Computed values

Task: estimate the PET-OMat-S (machine-learned potential) result for Ni2AuSn [P4/mmm].
Answer: K$_{0}$ 145 GPa

Q: What does PBEsol give for TiSiO4 [F-43m]?
A: The K$_{0}$ is 117 GPa.

Task: estimate the MACE-MPA-0 (machine-learned potential) result for orthorhombic Co$_{2}$Ni$_{3}$Si$_{10}$ [Immm].
Answer: K$_{0}$ 187 GPa

Q: What does MACE-MPA-0 (machine-learned potential) give for wurtzite LaN (remark: doubtful: it relaxed to a cell whose proportions differ from the given one's by over 8%)?
A: The K$_{0}$ is 89 GPa.
In the lab, LaN (Fm-3m) shows a bulk modulus of 135.5 GPa (powder, high-pressure XRD).

Task: estimate the MACE-MPA-0 (machine-learned potential) result for cubic Sc$_{3}$BSn [Pm$\bar{3}$m] (on the lattice of Sc3BPb).
Answer: K$_{0}$ 57 GPa

Task: estimate the PBEsol result for monoclinic Cd$_{3}$HgSTe$_{3}$ [Pm].
Answer: K$_{0}$ 45 GPa

Q: What does MACE-MPA-0 (machine-learned potential) give for MgHgSeTe [P3m1]?
A: The K$_{0}$ is 38 GPa.

Task: estimate the MACE-MPA-0+D3(BJ) (machine-learned potential) result for rhombohedral La$_{2}$TiBiO$_{6}$ [R3].
Answer: K$_{0}$ 88 GPa

Task: estimate the MACE-MPA-0 (machine-learned potential) result for monoclinic Pb$_{2}$Bi$_{2}$O$_{5}$ [P2$_{1}$/c].
Answer: K$_{0}$ 23 GPa

Q: What does r²SCAN give for Sn4C3Ge [P-43m]?
A: The K$_{0}$ is 103 GPa.

Q: What does PET-OMat-S+D3(BJ) (machine-learned potential) give for trigonal Cd$_{2}$BeSeTe$_{2}$ [P3m1]?
A: The K$_{0}$ is 48 GPa.

Q: What does MACE-MPA-0 (machine-learned potential) give for hexagonal FeZnO$_{2}$ [P$\bar{6}$m2] (remark: not the ground state)?
A: The K$_{0}$ is 123 GPa.